We ran PBEsol on Sc4BiSb3Se4 [I4mm, No. 107] and found that its DOS within ~0.4 eV of EF is 0.437 states/eV per atom, its shear modulus (VRH average) is 38.44 GPa, its Young's modulus E in the Hill approximation is 94.87 GPa, its maximum phonon frequency at Γ (simulation cell) is 251.4 1/cm, its E_mix (ref. ScSbSe and ScBiSe, both P4/nmm) is 2.204 meV atom⁻¹ and its νH is 0.234.

When TaIrSn [F-43m, No. 216] is calculated with PET-OMat-S (machine-learned potential), the formation energy from the elements is -0.50 eV per atom.

When Mg6SnPbNF [F-43m, No. 216] is calculated with SevenNet-0 (machine-learned potential), the vL (polycrystal) is 4.364 km/s, the vt (polycrystal) is 2.194 km/s and the elastic-constant Debye temperature TD is 279.4 K.

We ran evGW@r²SCAN on Li3AgCl4 [R3m, No. 160] (biaxially strained by +2% in the (0001) plane, cell otherwise fixed) and found that its calculated energy gap is 6.00 eV.

We ran HSE06 on Fr2Li2ZnCuPo4 [C222, No. 21] and found that its DOS within ~0.4 eV of EF is 0.365 states/eV per atom and its E_mix (ref. FrLiZnPo2 and FrLiCuPo2, both I-4m2) is 13.44 meV atom⁻¹.

We ran HSE06+D3(BJ) on gamma-InSe (under 4 GPa) and found that its calculated energy gap is 1.30 eV. In experiments on InSe (layered bulk crystal, polytype not specified, R3m) at ambient pressure, the band gap is 1.35 eV (optical transmission).

We ran LDA on In2AlGaS4 [Cm, No. 8] (under biaxial strain of +1% in the (010) plane) and found that its calculated Eg^dir is 1.670 eV.

We ran MACE-MPA-0 (machine-learned potential) on TiNb2Ru5Al2 [P4/mmm, No. 123] and found that its average volume per atom is 14.8 Å^3/atom.